DFT results

Boltzmann equation in r2SCAN gives BeAlB (beryllium aluminum boride) [F-43m] (temperature: 300, grain: 1) (remark: without scattering by electrons) an orientation-averaged phonon thermal conductivity at 300 K from r²SCAN Boltzmann transport calculations of 29.23 W/m-K, a minimum over directions of the lattice thermal conductivity κl at 300 K from r2SCAN Boltzmann transport of 29.23 W/m-K, a highest-to-lowest directional ratio of lattice thermal conductivity κl at 300 K obtained by solving the BTE with r2SCAN force constants of 1.00 and an orientationally averaged lattice thermal conductivity κ_lat for 1 nm grains at 300 K from the Boltzmann transport equation with r2SCAN of 1.92 W/m-K.

Boltzmann equation in r2SCAN predicts that CaFeN (calcium iron nitride) [P4/mmm] (temperature: 300) (remark: without scattering by electrons or spins; metallic, and in good metals electrons carry most of the heat; the lattice part leaves out scattering by electrons, so may be too high) has an orientation-averaged phonon thermal conductivity at 300 K from r²SCAN Boltzmann transport calculations of 34.49 W/m-K, a lowest directional κL at 300 K (r2SCAN) of 17.16 W/m-K and a ratio of the largest to the smallest principal lattice thermal conductivity at 300 K calculated with r2SCAN of 4.

Boltzmann equation in r2SCAN gives In4S3 (indium sulfide) [Pnnm] (temperature: 300) an orientation-averaged phonon thermal conductivity at 300 K from r²SCAN Boltzmann transport calculations of 0.69 W/m-K, a mean relative phonon linewidth at 300 K (BTE, r2SCAN) of 4.85 % and a fractional contribution of intermode tunnelling to κph at T = 300 K from the phonon Boltzmann equation in r2SCAN of 21.27 %.

Boltzmann equation in r2SCAN gives Ag2PtO3 (silver platinum oxide) [Cm] (temperature: 300) an orientation-averaged phonon thermal conductivity at 300 K from r²SCAN Boltzmann transport calculations of 2.90 W/m-K, a minimum over directions of the lattice thermal conductivity κl at 300 K from r2SCAN Boltzmann transport of 2.41 W/m-K, a highest-to-lowest directional ratio of lattice thermal conductivity κl at 300 K obtained by solving the BTE with r2SCAN force constants of 1.45, a mean relative phonon linewidth at 300 K (BTE, r2SCAN) of 1.85 % and a fractional contribution of intermode tunnelling to κph at T = 300 K from the phonon Boltzmann equation in r2SCAN of 6.24 %.

Boltzmann equation in r2SCAN+rVV10 predicts that HgSn6 [Cmcm] (temperature: 300) has an orientation-averaged phonon thermal conductivity at 300 K from r²SCAN Boltzmann transport calculations of 1.39 W/m-K, a minimum over directions of the lattice thermal conductivity κl at 300 K from r2SCAN Boltzmann transport of 0.82 W/m-K, a highest-to-lowest directional ratio of lattice thermal conductivity κl at 300 K obtained by solving the BTE with r2SCAN force constants of 2.46, an average frequency-normalised phonon broadening at 300 K from r2SCAN including dispersion interactions of 4.5 % and a fractional contribution of intermode tunnelling to κph at T = 300 K from the phonon Boltzmann equation in r2SCAN of 5.62 %.

Boltzmann equation in r2SCAN predicts that CuAgP4 (copper silver phosphide) [P21] (temperature: 300) has an orientation-averaged phonon thermal conductivity at 300 K from r²SCAN Boltzmann transport calculations of 0.79 W/m-K, a minimum over directions of the lattice thermal conductivity κl at 300 K from r2SCAN Boltzmann transport of 0.50 W/m-K, a highest-to-lowest directional ratio of lattice thermal conductivity κl at 300 K obtained by solving the BTE with r2SCAN force constants of 2.12, a mean relative phonon linewidth at 300 K (BTE, r2SCAN) of 4.50 % and a fractional contribution of intermode tunnelling to κph at T = 300 K from the phonon Boltzmann equation in r2SCAN of 19.00 %.

Boltzmann equation in r2SCAN gives BeGeN2 [Pna21] (temperature: 300) an orientation-averaged phonon thermal conductivity at 300 K from r²SCAN Boltzmann transport calculations of 67.95 W/m-K, a lowest directional κL at 300 K (r2SCAN) of 66.0 W/m-K, a highest-to-lowest directional ratio of lattice thermal conductivity κl at 300 K obtained by solving the BTE with r2SCAN force constants of 1.04, a mean relative phonon linewidth at 300 K (BTE, r2SCAN) of 0.24 % and a fractional contribution of intermode tunnelling to κph at T = 300 K from the phonon Boltzmann equation in r2SCAN of 0.21 %.

Boltzmann equation in r2SCAN gives GaAl4N5 (gallium aluminum nitride) [P3m1] (temperature: 300, grain: 20) an orientation-averaged phonon thermal conductivity at 300 K from r²SCAN Boltzmann transport calculations of 146.73 W/m-K, a minimum over directions of the lattice thermal conductivity κl at 300 K from r2SCAN Boltzmann transport of 59.58 W/m-K, a highest-to-lowest directional ratio of lattice thermal conductivity κl at 300 K obtained by solving the BTE with r2SCAN force constants of 3.19, a mean relative phonon linewidth at 300 K (BTE, r2SCAN) of 0.20 %, a fractional contribution of intermode tunnelling to κph at T = 300 K from the phonon Boltzmann equation in r2SCAN of 0.00 % and an average lattice thermal conductivity at 300 K for a grain size of 20 nm (r2SCAN) of 20.7 W/m-K.

Boltzmann equation in r2SCAN gives BiTaNb2S6 (bismuth tantalum niobium sulfide) [P6322] (temperature: 300) an orientation-averaged phonon thermal conductivity at 300 K from r²SCAN Boltzmann transport calculations of 5.62 W/m-K, a lowest directional κL at 300 K (r2SCAN) of 3.16 W/m-K, a ratio of the largest to the smallest principal lattice thermal conductivity at 300 K calculated with r2SCAN of 2.2, a mean fractional phonon linewidth ⟨Γ/ω⟩ at T = 300 K from r²SCAN of 0.6 % and a fractional contribution of intermode tunnelling to κph at T = 300 K from the phonon Boltzmann equation in r2SCAN of 2.44 %.

Boltzmann equation in r2SCAN predicts that K2Ba4Sn7Sb2O24 [P-1] (temperature: 300) has an orientation-averaged phonon thermal conductivity at 300 K from r²SCAN Boltzmann transport calculations of 3.52 W/m-K, a lowest directional κL at 300 K (r2SCAN) of 1.79 W/m-K, a ratio of the largest to the smallest principal lattice thermal conductivity at 300 K calculated with r2SCAN of 2.9, a mean fractional phonon linewidth ⟨Γ/ω⟩ at T = 300 K from r²SCAN of 1.9 % and a fractional contribution of intermode tunnelling to κph at T = 300 K from the phonon Boltzmann equation in r2SCAN of 9.20 %.

Boltzmann equation in r2SCAN predicts that Si4N5 [C2/m] (temperature: 300) has an orientation-averaged phonon thermal conductivity at 300 K from r²SCAN Boltzmann transport calculations of 140.87 W/m-K, a lowest directional κL at 300 K (r2SCAN) of 73.6 W/m-K, a ratio of the largest to the smallest principal lattice thermal conductivity at 300 K calculated with r2SCAN of 3.6, a mean fractional phonon linewidth ⟨Γ/ω⟩ at T = 300 K from r²SCAN of 0.2 % and a fractional contribution of intermode tunnelling to κph at T = 300 K from the phonon Boltzmann equation in r2SCAN of 0.11 %.

Boltzmann equation in r2SCAN predicts that BeAlF5 [C2/c] (temperature: 300) has an orientation-averaged phonon thermal conductivity at 300 K from r²SCAN Boltzmann transport calculations of 8.31 W/m-K, a lowest directional κL at 300 K (r2SCAN) of 4.60 W/m-K, a highest-to-lowest directional ratio of lattice thermal conductivity κl at 300 K obtained by solving the BTE with r2SCAN force constants of 2.50, a mean relative phonon linewidth at 300 K (BTE, r2SCAN) of 1.56 % and a fractional contribution of intermode tunnelling to κph at T = 300 K from the phonon Boltzmann equation in r2SCAN of 6.27 %.

Boltzmann equation in r2SCAN gives Si31C33 [P-43m] (temperature: 300) an orientation-averaged phonon thermal conductivity at 300 K from r²SCAN Boltzmann transport calculations of 267.16 W/m-K, a minimum over directions of the lattice thermal conductivity κl at 300 K from r2SCAN Boltzmann transport of 267.16 W/m-K, a highest-to-lowest directional ratio of lattice thermal conductivity κl at 300 K obtained by solving the BTE with r2SCAN force constants of 1.00 and a mean relative phonon linewidth at 300 K (BTE, r2SCAN) of 0.14 %.

Boltzmann equation in r2SCAN+rVV10 gives chalcopyrite silver indium telluride (temperature: 300) an orientation-averaged phonon thermal conductivity at 300 K from r²SCAN Boltzmann transport calculations of 1.60 W/m-K, a minimum over directions of the lattice thermal conductivity κl at 300 K from r2SCAN Boltzmann transport of 1.55 W/m-K, a highest-to-lowest directional ratio of lattice thermal conductivity κl at 300 K obtained by solving the BTE with r2SCAN force constants of 1.08, a mean relative phonon linewidth at 300 K (BTE, r2SCAN) of 5.00 % and a fractional contribution of intermode tunnelling to κph at T = 300 K from the phonon Boltzmann equation in r2SCAN of 6.00 %. Measurements on it find a thermal conductivity of 1.55 W/(m K) (chalcopyrite).

Boltzmann equation in r2SCAN predicts that CaPt3O6 [Cmmm] (temperature: 300) has an orientation-averaged phonon thermal conductivity at 300 K from r²SCAN Boltzmann transport calculations of 42.72 W/m-K, a minimum over directions of the lattice thermal conductivity κl at 300 K from r2SCAN Boltzmann transport of 35.48 W/m-K, a highest-to-lowest directional ratio of lattice thermal conductivity κl at 300 K obtained by solving the BTE with r2SCAN force constants of 1.42, a mean relative phonon linewidth at 300 K (BTE, r2SCAN) of 0.58 % and a fractional contribution of intermode tunnelling to κph at T = 300 K from the phonon Boltzmann equation in r2SCAN of 0.38 %.

Boltzmann equation in r2SCAN gives tetragonal scheelite bismuth vanadate [I41/a] (temperature: 300) an orientation-averaged phonon thermal conductivity at 300 K from r²SCAN Boltzmann transport calculations of 1.59 W/m-K, a minimum over directions of the lattice thermal conductivity κl at 300 K from r2SCAN Boltzmann transport of 1.31 W/m-K, a highest-to-lowest directional ratio of lattice thermal conductivity κl at 300 K obtained by solving the BTE with r2SCAN force constants of 1.32, a mean relative phonon linewidth at 300 K (BTE, r2SCAN) of 7.01 % and a fractional contribution of intermode tunnelling to κph at T = 300 K from the phonon Boltzmann equation in r2SCAN of 40.74 %. When BiVO4 (C2/c) is measured, the thermal conductivity is 1.74 W/(m K) (polycrystal, 96% dense, 295 K, laser flash diffusivity with DSC heat capacity).

Boltzmann equation in r2SCAN gives HfAl4C4 (hafnium aluminum carbide) [P63mc] (temperature: 300) an orientation-averaged phonon thermal conductivity at 300 K from r²SCAN Boltzmann transport calculations of 18.10 W/m-K, a lowest directional κL at 300 K (r2SCAN) of 7.71 W/m-K, a ratio of the largest to the smallest principal lattice thermal conductivity at 300 K calculated with r2SCAN of 3, a mean fractional phonon linewidth ⟨Γ/ω⟩ at T = 300 K from r²SCAN of 1.0 % and a fractional contribution of intermode tunnelling to κph at T = 300 K from the phonon Boltzmann equation in r2SCAN of 1.17 %.

Boltzmann equation in r2SCAN predicts that Be3WN4 (beryllium tungsten nitride) [Pmn21] (temperature: 300) has an orientation-averaged phonon thermal conductivity at 300 K from r²SCAN Boltzmann transport calculations of 30.75 W/m-K, a lowest directional κL at 300 K (r2SCAN) of 26.0 W/m-K, a highest-to-lowest directional ratio of lattice thermal conductivity κl at 300 K obtained by solving the BTE with r2SCAN force constants of 1.26, a mean relative phonon linewidth at 300 K (BTE, r2SCAN) of 0.55 % and a fractional contribution of intermode tunnelling to κph at T = 300 K from the phonon Boltzmann equation in r2SCAN of 0.83 %.

Boltzmann equation in r2SCAN gives CuHgZnAlSe4 [I-4] (temperature: 300) an orientation-averaged phonon thermal conductivity at 300 K from r²SCAN Boltzmann transport calculations of 2.20 W/m-K, a minimum over directions of the lattice thermal conductivity κl at 300 K from r2SCAN Boltzmann transport of 1.84 W/m-K, a highest-to-lowest directional ratio of lattice thermal conductivity κl at 300 K obtained by solving the BTE with r2SCAN force constants of 1.29, a mean fractional phonon linewidth ⟨Γ/ω⟩ at T = 300 K from r²SCAN of 3.2 % and a fractional contribution of intermode tunnelling to κph at T = 300 K from the phonon Boltzmann equation in r2SCAN of 4.65 %.

Boltzmann equation in r2SCAN+rVV10 predicts that Mg4CdSb10 [I41] (temperature: 300) has an orientation-averaged phonon thermal conductivity at 300 K from r²SCAN Boltzmann transport calculations of 2.12 W/m-K, a minimum over directions of the lattice thermal conductivity κl at 300 K from r2SCAN Boltzmann transport of 1.89 W/m-K, a highest-to-lowest directional ratio of lattice thermal conductivity κl at 300 K obtained by solving the BTE with r2SCAN force constants of 1.36, a mean relative phonon linewidth at 300 K (BTE, r2SCAN) of 1.35 % and a fractional contribution of intermode tunnelling to κph at T = 300 K from the phonon Boltzmann equation in r2SCAN of 6.62 %.

Boltzmann equation in r2SCAN+rVV10 predicts that Mg3H4O [R-3m] (temperature: 300) has an orientation-averaged phonon thermal conductivity at 300 K from r²SCAN Boltzmann transport calculations of 18.20 W/m-K, an average frequency-normalised phonon broadening at 300 K from r2SCAN including dispersion interactions of 1.4 % and a fractional contribution of intermode tunnelling to κph at T = 300 K from the phonon Boltzmann equation in r2SCAN of 1.00 %.

Boltzmann equation in r2SCAN predicts that AgZn3AuO5 [Cm] (temperature: 300) has an orientation-averaged phonon thermal conductivity at 300 K from r²SCAN Boltzmann transport calculations of 14.26 W/m-K, a lowest directional κL at 300 K (r2SCAN) of 7.15 W/m-K, a ratio of the largest to the smallest principal lattice thermal conductivity at 300 K calculated with r2SCAN of 3.4, a mean fractional phonon linewidth ⟨Γ/ω⟩ at T = 300 K from r²SCAN of 1.1 % and a fractional contribution of intermode tunnelling to κph at T = 300 K from the phonon Boltzmann equation in r2SCAN of 1.11 %.

Boltzmann equation in r2SCAN gives CoBO3 [R-3c] (temperature: 300, grain: 20) an orientation-averaged phonon thermal conductivity at 300 K from r²SCAN Boltzmann transport calculations of 68.55 W/m-K, a minimum over directions of the lattice thermal conductivity κl at 300 K from r2SCAN Boltzmann transport of 64.57 W/m-K, a highest-to-lowest directional ratio of lattice thermal conductivity κl at 300 K obtained by solving the BTE with r2SCAN force constants of 1.09, a mean relative phonon linewidth at 300 K (BTE, r2SCAN) of 0.45 %, a fractional contribution of intermode tunnelling to κph at T = 300 K from the phonon Boltzmann equation in r2SCAN of 0.49 % and an average lattice thermal conductivity at 300 K for a grain size of 20 nm (r2SCAN) of 15.4 W/m-K.

Boltzmann equation in r2SCAN predicts that Ba2Si3O6(TeO3)2 [P213] (temperature: 300) has an orientation-averaged phonon thermal conductivity at 300 K from r²SCAN Boltzmann transport calculations of 1.36 W/m-K, a minimum over directions of the lattice thermal conductivity κl at 300 K from r2SCAN Boltzmann transport of 1.36 W/m-K, a highest-to-lowest directional ratio of lattice thermal conductivity κl at 300 K obtained by solving the BTE with r2SCAN force constants of 1.00, a mean fractional phonon linewidth ⟨Γ/ω⟩ at T = 300 K from r²SCAN of 3.5 % and a fractional contribution of intermode tunnelling to κph at T = 300 K from the phonon Boltzmann equation in r2SCAN of 39.05 %.

Boltzmann equation in r2SCAN+rVV10 gives Te7S [P3221] (temperature: 300) an orientation-averaged phonon thermal conductivity at 300 K from r²SCAN Boltzmann transport calculations of 0.87 W/m-K, a mean relative phonon linewidth at 300 K (BTE, r2SCAN) of 3.10 % and a fractional contribution of intermode tunnelling to κph at T = 300 K from the phonon Boltzmann equation in r2SCAN of 17.14 %.

Boltzmann equation in r2SCAN+rVV10 predicts that Ga2Te5 [C2/m] (temperature: 300) has an orientation-averaged phonon thermal conductivity at 300 K from r²SCAN Boltzmann transport calculations of 2.84 W/m-K, a minimum over directions of the lattice thermal conductivity κl at 300 K from r2SCAN Boltzmann transport of 0.81 W/m-K, a highest-to-lowest directional ratio of lattice thermal conductivity κl at 300 K obtained by solving the BTE with r2SCAN force constants of 7.56, a mean relative phonon linewidth at 300 K (BTE, r2SCAN) of 1.87 % and a fractional contribution of intermode tunnelling to κph at T = 300 K from the phonon Boltzmann equation in r2SCAN of 1.96 %.

Boltzmann equation in r2SCAN predicts that AgAlGeSe4 [I-4] (temperature: 300) has an orientation-averaged phonon thermal conductivity at 300 K from r²SCAN Boltzmann transport calculations of 2.12 W/m-K, a minimum over directions of the lattice thermal conductivity κl at 300 K from r2SCAN Boltzmann transport of 2.10 W/m-K, a highest-to-lowest directional ratio of lattice thermal conductivity κl at 300 K obtained by solving the BTE with r2SCAN force constants of 1.01, a mean relative phonon linewidth at 300 K (BTE, r2SCAN) of 2.23 % and a fractional contribution of intermode tunnelling to κph at T = 300 K from the phonon Boltzmann equation in r2SCAN of 3.40 %.

Boltzmann equation in r2SCAN+rVV10 gives Pt2SnSiSe2 [P21] (temperature: 300) an orientation-averaged phonon thermal conductivity at 300 K from r²SCAN Boltzmann transport calculations of 11.00 W/m-K, a minimum over directions of the lattice thermal conductivity κl at 300 K from r2SCAN Boltzmann transport of 9.01 W/m-K, a highest-to-lowest directional ratio of lattice thermal conductivity κl at 300 K obtained by solving the BTE with r2SCAN force constants of 1.41, a mean relative phonon linewidth at 300 K (BTE, r2SCAN) of 0.41 % and a fractional contribution of intermode tunnelling to κph at T = 300 K from the phonon Boltzmann equation in r2SCAN of 0.52 %.

Boltzmann equation in r2SCAN gives rutile germanium dioxide (temperature: 300) an orientation-averaged phonon thermal conductivity at 300 K from r²SCAN Boltzmann transport calculations of 46.76 W/m-K, a minimum over directions of the lattice thermal conductivity κl at 300 K from r2SCAN Boltzmann transport of 39.02 W/m-K, a highest-to-lowest directional ratio of lattice thermal conductivity κl at 300 K obtained by solving the BTE with r2SCAN force constants of 1.60, a mean relative phonon linewidth at 300 K (BTE, r2SCAN) of 0.86 % and a fractional contribution of intermode tunnelling to κph at T = 300 K from the phonon Boltzmann equation in r2SCAN of 0.56 %. As measured, GeO2 (P42/mnm) has a thermal conductivity of 52.9 W/(m K) (film, 1100 nm, along c, 300 K, time-domain thermoreflectance).

Boltzmann equation in r2SCAN predicts that PaCoSn [F-43m] (temperature: 300) has an orientation-averaged phonon thermal conductivity at 300 K from r²SCAN Boltzmann transport calculations of 14.11 W/m-K, a minimum over directions of the lattice thermal conductivity κl at 300 K from r2SCAN Boltzmann transport of 14.11 W/m-K, a highest-to-lowest directional ratio of lattice thermal conductivity κl at 300 K obtained by solving the BTE with r2SCAN force constants of 1.00, a mean relative phonon linewidth at 300 K (BTE, r2SCAN) of 0.70 % and a fractional contribution of intermode tunnelling to κph at T = 300 K from the phonon Boltzmann equation in r2SCAN of 1.00 %.

Boltzmann equation in r2SCAN gives Pb2SnO6 (lead tin oxide) [C2/m] (temperature: 300) an orientation-averaged phonon thermal conductivity at 300 K from r²SCAN Boltzmann transport calculations of 13.04 W/m-K, a lowest directional κL at 300 K (r2SCAN) of 7.02 W/m-K, a ratio of the largest to the smallest principal lattice thermal conductivity at 300 K calculated with r2SCAN of 3.2, a mean fractional phonon linewidth ⟨Γ/ω⟩ at T = 300 K from r²SCAN of 1.4 % and a fractional contribution of intermode tunnelling to κph at T = 300 K from the phonon Boltzmann equation in r2SCAN of 1.67 %.

Boltzmann equation in r2SCAN gives AgAlSe2 (silver aluminum selenide) [P212121] (temperature: 300) an orientation-averaged phonon thermal conductivity at 300 K from r²SCAN Boltzmann transport calculations of 0.45 W/m-K, a mean relative phonon linewidth at 300 K (BTE, r2SCAN) of 5.27 % and a fractional contribution of intermode tunnelling to κph at T = 300 K from the phonon Boltzmann equation in r2SCAN of 46.07 %.